DFT results

compound	space group	case	measured	theory	cell volume per atom [Å³/atom]
rhombohedral Ga$_{3}$BSb$_{4}$	R3m	-	-	DFT (PBEsol)	25.8
tetragonal lithium gallium sulfide	I-42d	-	LiGaS2 (Pna21): volume 20.01 Å³/atom (diffraction)	SevenNet-0 (machine-learned potential)	20.5
orthorhombic scandium gallium nitride ScGa$_{2}$N$_{3}$	Imm2	-	-	vdW-DF-C09	12.5
hexagonal molybdenum mononitride	P6$_{3}$/mmc	-	MoN (P63mc): volume 10.01 Å³/atom (diffraction)	PET-OMAD-S (machine-learned potential)	9.8
C54-titanium disilicide	-	[100] axis strained uniaxially by -1.2%	unstrained TiSi2 (Fddd): volume 14.14 Å³/atom (diffraction)	TM	13.6
tetragonal yttrium telluride YTe$_{2}$	P4/nmm	-	-	r²SCAN+SOC	29.3
trigonal Ni$_{2}$Ga$_{2}$Al intermetallic	P-3m1	-0.5% equibiaxial strain in (0001)	-	r2SCAN meta-GGA	13.4
orthorhombic Cs$_{2}$Li$_{4}$Br$_{3}$Cl$_{3}$	I222	-	-	r2SCAN meta-GGA	27.7